Calculated properties

## AgGaO2 [#122], uniaxially strained by -2.4% along [110]
r2SCAN meta-GGA results
cell volume per atom: 13.5 Å³/atom
lab value: unstrained AgGaO2 (Pna21): volume = 13.59 Å³/atom (293 K, diffraction)

## Pd5Sn7 [#107], -4.5% uniaxial deformation along [100], cell otherwise fixed
optB88-vdW results
DOS within ~0.4 eV of EF: 0.362 states/eV per atom

## KRbAsOF5 [#44]
HSE06 hybrid DFT results
formation enthalpy: -2.43 eV atom⁻¹

## Ti2IrB2 [#127]
r2SCAN meta-GGA results
theoretical density: 9.284 g/cm³
⟨dNN⟩: 2.145 Å
unit-cell edge length a: 5.720 Å
c: 3.385 Å
avg. NN distance at the Ir site (12 neighbors): 2.573 Å